DFT results

r²SCAN gives Al2CoIr2MoTi2 in P-4m2, tetragonal (remark: doubtful) a density of states within about 0.2 eV of the Fermi level of 0.535 states/eV per atom, a spin polarisation near the Fermi level of -39.59 %, a shear modulus (Hill average) of 95.22 GPa, a Young's modulus (Hill average) of 247.4 GPa, an elastic constant C11 of 347.0 GPa and an elastic constant C12 of 109.7 GPa.

HISS gives Sn3HfSSe7 in Cm (-0.5% uniaxial strain along [010]) a calculated smallest direct gap of 1.198 eV.

GGA-PBEsol gives Fe4MnPd3 in P4/mmm, tetragonal a net moment of 1.93 μB per atom.

rVV10 gives C6H18Si2Po in C2/c, monoclinic a calculated smallest direct gap of 3.213 eV.

GW (G₀W₀@PBE) gives ClGeI in Pnma, orthorhombic a calculated smallest direct gap of 3.589 eV.

Measurements on unstrained AgAlSe2 (I-42d) find a band gap of 2.55 eV. r²SCAN predicts that AgAlSe2 in P-4m2 (+3% biaxial strain in the (001) plane) has a calculated band gap of 1.13 eV.

MACE-MPA-0 (machine-learned potential) predicts that TaAg in Cmme has a volume of 18.1 Å³ per atom.

r²SCAN predicts that CCo2Sc in P6222, hexagonal (at p = 5 GPa) has a lattice constant a of 4.673 Å, a lattice constant c of 6.985 Å, a density of 6.594 g/cm³, a mean distance to the nearest neighbour of 2.038 Å, a shortest distance from C to its first shell of neighbours of 1.847 Å and a longest distance from C to its first shell of neighbours of 1.847 Å.

BEEF-vdW gives Al2Cu4Ni in I4mm, tetragonal a volume of 13.0 Å³ per atom.

HSE gives Fe2Mn3Ni2 in Imm2, orthorhombic (at p = 15 GPa) a density of states within about 0.2 eV of the Fermi level of 0.261 states/eV per atom, a spin polarisation near the Fermi level of -30.62 % and a largest spin moment on one atom of 3.607 μB.

HSE06+D3 predicts that Cl4Hf2OTe3 in Cm, monoclinic has a calculated smallest direct gap of 1.983 eV.

PET-OMAD-S (machine-learned potential) predicts that GeSi13 in Cm (-0.8% uniaxial strain along [010]) has a volume of 20.1 Å³ per atom.

SG4 predicts that As2In5P3 in C2, monoclinic has a volume of 26.3 Å³ per atom.

LDA gives LiPd2Zr in P63/mmc, hexagonal a density of states within about 0.2 eV of the Fermi level of 0.484 states/eV per atom.

Experiment gives MoS4W (alloy, P63/mmc) a band gap of 1.4 eV (photoluminescence at ambient conditions). r²SCAN+D3(BJ) gives MoS4W in Cm, monoclinic a calculated band gap of 1.03 eV.

GGA-PBEsol predicts that C2Ti2V in P63/mmc, hexagonal (at the lattice parameters of HfTi2C2) has a density of states within about 0.2 eV of the Fermi level of 0.489 states/eV per atom.

PET-MAD-S 1.6 (machine-learned potential) gives F6SiSr in R-3, rhombohedral a volume of 13.7 Å³ per atom.

WC predicts that NiTa3W2 in P4/mmm, tetragonal has a density of states within about 0.2 eV of the Fermi level of 0.955 states/eV per atom.

HSE gives Cl2Li5N in Immm, orthorhombic a calculated band gap of 3.50 eV.

HSEsol predicts that Nb2Re2S7Te in Pm, monoclinic has a calculated band gap of 1.01 eV.

vdW-DF2 gives ZrNAt in Pmmn a bulk modulus of 33 GPa.

rev-vdW-DF2 gives O2S in Aea2, orthorhombic (at p = 3 GPa) a mean electron mass of 1.81 electron masses.

GGA-PBEsol gives CrHf2MnZr2 in Cmcm, orthorhombic (at the lattice parameters of Zr2CrTi2Mn) a bulk modulus of 199 GPa.

GGA-PBEsol gives Nb4Mo3Ru2 in P-3m1 a density of states within about 0.2 eV of the Fermi level of 0.646 states/eV per atom.